PBEsol predicts that TiMoC [I-4m2] (in the unit cell of VMoC) has an e-ph resistivity at room temperature (I ∥ ab) of 34.57 micro-ohm cm, a c-axis electron-phonon resistivity at room temperature of 49.60 micro-ohm cm, a total EPC strength λ of 0.412 and a conduction-electron mean free path at room temperature of 3.931 nm. PBE+rVV10L predicts that brucite MgH2O2 (uniaxially strained by +1% along [11-20]) has a total energy per atom referenced to zero strain of 0.256 meV/atom and a uniaxial stress (tension positive) of 1.442 GPa. Experiment gives Na2O (Fm-3m) a volume of 14.25 Å³/atom (diffraction). PBEsol predicts that Na2O [Fm-3m] has an atomic volume of 14.1 Å3/atom. PET-OMAD-S (machine-learned potential) gives AlP [I-4m2] a shear modulus (VRH average) of 42.94 GPa, an E_Hill of 109.9 GPa, a highest Γ-point phonon frequency of the simulation cell of 432.2 cm⁻¹, a Hill-averaged Poisson ratio of 0.279, a longitudinal acoustic velocity (polycrystalline average) of 7.721 km s⁻¹ and a transverse sound velocity vt of the polycrystalline aggregate of 4.274 km s⁻¹. PBEsol predicts that HfIr3 [Pm-3m] ((001)-plane biaxial strain: +1.2%) has a frequency of the lowest Γ-point optical mode (negative values denote imaginary frequencies) of 128.9 cm⁻¹, an e-ph resistivity at room temperature (I ∥ ab) of 10.79 micro-ohm cm, a c-axis electron-phonon resistivity at room temperature of 10.21 micro-ohm cm, a total EPC strength λ of 0.351 and a conduction-electron mean free path at room temperature of 9.481 nm. Experiment gives Be (P63/mmc) a bulk modulus of 115 GPa (polycrystal, grade I-701-H). PET-OMat-S (machine-learned potential) predicts that Be [P63/mmc] has a K0 of 120 GPa. LDA predicts that BaSr2Al3Si3H3 [R3] has an atomic volume of 18.6 Å3/atom. WC predicts that zincblende BeS [F-43m] (3 GPa) has an electron band mass of 0.35 m₀. PBEsol+D3 predicts that CsZnCl3 [Pm-3m] has a K0 of 44 GPa. PBEsol predicts that half-Heusler MgPtSb [F-43m] has a DOS near EF (about ±0.2 eV) of 0.409 states/eV per atom, an avg. Fermi velocity vF of 8.064 10⁵ m/s, a shear modulus (VRH average) of 37.98 GPa, an E_Hill of 101.5 GPa, an elastic constant C11 of 148.2 GPa and an elastic constant C12 of 80.16 GPa. PBEsol predicts that PtTe [P63/mmc] (remark: doubtful) has a DOS near EF (about ±0.2 eV) of 0.584 states/eV per atom and an avg. Fermi velocity vF of 5.997 10⁵ m/s. PBEsol gives GaAlN2 [P3m1] (+1% biaxial strain in the (0001) plane) a calculated direct band gap of 2.771 eV. r2SCAN predicts that LiMg [P4/mmm] (superlattice, 1/1 stacking) has an atomic volume of 20.2 Å3/atom. As measured, unstrained MgO (magnesia, Fm-3m) has a band gap of 7.8 eV. PBE+D4 predicts that rocksalt MgO (+1.5% shear deformation between [001] and [110]) has a calculated direct band gap of 4.619 eV. Experimentally, CaTl (Pm-3m) has a volume of 28.47 Å³/atom (diffraction). PET-OMAD-S (machine-learned potential) gives CsCl-type CaTl [Pm-3m] an atomic volume of 28.0 Å3/atom. In experiments on unstrained NiAs (NiAs type (B8), P63/mmc), a = 3.62, c = 5.05 Å. In experiments on unstrained NiAs (nickeline, P63/mmc), the density is 7.78 g/cm³ (from specific gravity). PBEsol predicts that nickeline (NiAs) [P63/mmc] ((0001)-plane biaxial strain: +2%) has a lattice parameter a of 3.672 Å, a lattice constant c of 4.854 Å, a mass per unit volume of 7.827 g/cm³, a mean NN distance of 2.435 Å, a smallest first-neighbour distance of nickel of 2.427 Å and a longest Ni–neighbour distance in the first coordination sphere of 2.443 Å. r2SCAN gives TaNb2C3 [P-3m1] a DOS near EF (about ±0.2 eV) of 0.326 states/eV per atom, a shear modulus (VRH average) of 220.2 GPa, an E_Hill of 537.4 GPa, an elastic constant C11 of 602.6 GPa, an elastic constant C12 of 163.8 GPa and an elastic constant C13 of 195.5 GPa. PET-OMat-S+D3(BJ) (machine-learned potential) gives ordered Ge0.5Si0.5C [P-4m2] an atomic volume of 11.1 Å3/atom. PBEsol gives Ni3Si [Pm-3m] (+1.6% [111] uniaxial strain, lateral dimensions fixed) a frequency of the lowest Γ-point optical mode (negative values denote imaginary frequencies) of 197.2 cm⁻¹. In experiments on unstrained KTaO3 (Pm-3m), the highest zone-centre phonon is 543 cm⁻¹ (powder, 300 K, infrared reflectivity). PBEsol gives cubic KTaO3 ((001)-plane biaxial strain: +0.75%) (remark: without LO-TO splitting) a highest-frequency Γ mode without LO–TO splitting of 534 cm⁻¹. PBEsol gives ScCu2Al [Fm-3m] (in the unit cell of ScCu2Ga) an elastic constant C44 of 77.41 GPa, a Hill-averaged Poisson ratio of 0.306, a longitudinal acoustic velocity (polycrystalline average) of 5.886 km s⁻¹, a transverse sound velocity vt of the polycrystalline aggregate of 3.113 km s⁻¹ and an elastic-constant Debye temperature TD of 427.8 K. PBE gives LuPdGe [P63mc] a calculated band gap of 0.00 eV. LDA (VWN) gives Pb2SnSTe2 [P-3m1] (remark: doubtful: the gap is so narrow that the bands may be crossed or inverted) a calculated direct band gap of 0.249 eV. Experimentally, unstrained AlAs (cubic, F-43m) has a band gap of 2.16 eV (indirect). B3LYP gives zinc-blende AlAs [F-43m] (-1% biaxial strain in the (111) plane) a calculated band gap of 2.84 eV. When LuAuGe (P63mc) at ambient pressure is measured, the volume is 19.68 Å³/atom (diffraction). RPBE predicts that LuAuGe [P63mc] (at 8 GPa) has an atomic volume of 19.6 Å3/atom. LDA gives V [Im-3m] a DOS near EF (about ±0.4 eV) of 1.520 states/eV per atom. PET-OMat-S (machine-learned potential) predicts that Mo2IrCu [Pmm2] has a shear modulus (VRH average) of 89.82 GPa, an E_Hill of 239.6 GPa, a Hill-averaged Poisson ratio of 0.334, a longitudinal acoustic velocity (polycrystalline average) of 5.288 km s⁻¹, a transverse sound velocity vt of the polycrystalline aggregate of 2.643 km s⁻¹ and an elastic-constant Debye temperature TD of 362.4 K. PW91 predicts that half-Heusler HfNiSn [F-43m] has a calculated direct band gap of 1.089 eV. In the lab, GeTe (R3m) shows a = 4.165, c = 10.67 Å (rhombohedral distorted rocksalt, 309 K, hexagonal setting, neutron powder diffraction) and a density of 6.2 g/cm³ (approximate). PBEsol predicts that α-GeTe has a lattice parameter a of 4.162 Å, a lattice constant c of 10.47 Å, a mass per unit volume of 6.351 g/cm³, a mean NN distance of 2.833 Å, a smallest first-neighbour distance of germanium of 2.833 Å and a longest Ge–neighbour distance in the first coordination sphere of 3.119 Å. PBEsol gives PdCuSn2 [P-3m1] a ρ(300 K) of 8.5 micro-ohm cm. HSE06@PBE predicts that Ca3NSb [Pm-3m] has a calculated band gap of 1.32 eV. Measurements on Rh (Fm-3m) at ambient pressure find a shear modulus of 154.2 GPa (single crystal, Voigt average of elastic constants measured at room temperature), a Young's modulus of 378.93 GPa (polycrystal, 298 K) and a C12 of 193.5 GPa (single crystal, 300 K). Measurements on Rh (fcc, Fm-3m) at ambient pressure find a C11 of 413 GPa (300 K). PBEsol gives fcc Rh (5 GPa) a DOS near EF (about ±0.2 eV) of 1.237 states/eV per atom, an avg. Fermi velocity vF of 6.320 10⁵ m/s, a shear modulus (VRH average) of 185.2 GPa, an E_Hill of 466.4 GPa, an elastic constant C11 of 506.6 GPa and an elastic constant C12 of 230.8 GPa.